DFT results

Within r2SCAN, orthorhombic niobium manganese iron boride Nb₃Mn₂FeB₃ (Cmcm, orthorhombic) is found to have a max. atomic moment of 3.80 μ_B, a μ0M of 0.00 T, a magnitude of the spin polarisation P at the Fermi energy of 0.0 % and an energy advantage of parallel spin alignment over the best alternative arrangement of -190 meV per magnetic atom.
Within PBEsol, tetragonal NiICl (I4/m, tetragonal) is found to have a frontier d-band width W of 1.15 eV, a dominant hopping parameter t for the frontier d bands of 0.161 eV, a dimensionality of the strong-hopping network of 1 and an energy spread of the frontier d-orbital levels of 0.01 eV.
Within HSE06, monoclinic Sr₂CmTaO₆ (Pc, monoclinic) is found to have a computed band gap of 5.57 eV.
Within r2SCAN, Ta2VGeC (Cmcm) is found to have a cell volume per atom of 13.8 A^3/atom.
monoclinic platinum tantalum sulfide PtTa₂S₆ (C2/m, monoclinic) was studied in r2SCAN, where its cell volume per atom equals 20.6 A^3/atom.
Experiment gives TeO3 (R-3c) a density of 5.1 g/cm³. Within PBE, β-TeO₃ is found to have a crystal density of 5.98 g/cm3 and a crystal binding energy relative to isolated atoms of 3.70 eV atom⁻¹.
Within HSE06, Li3SbSe4 (P-43m) is found to have a computed band gap of 2.89 eV.
γ-CsPbI₃ (Pnma, orthorhombic) was studied in r2SCAN+rVV10, where its weight loss as iodine in the first decomposition step equals 35.2 %.
Within r2SCAN+rVV10, triclinic cesium rhodium niobium telluride Cs₂Rh₃Nb₃Te₁₂ (P1, triclinic) is found to have a cell volume per atom of 34.7 A^3/atom.
In experiments on AgFeO2 (R-3m), the volume is 12.39 Å³/atom (diffraction). Within r2SCAN+U, tetragonal silver iron oxide AgFeO₂ (I4̄m2, tetragonal) is found to have a cell volume per atom of 15.2 A^3/atom.
monoclinic B₄O₅S (C2, monoclinic) was studied in PBE, where its computed band gap equals 4.93 eV.
monoclinic sodium barium vanadium oxide NaBaVO₄ (Cc, monoclinic) was studied in r2SCAN+rVV10, where its heat of formation equals -2.83 eV atom⁻¹.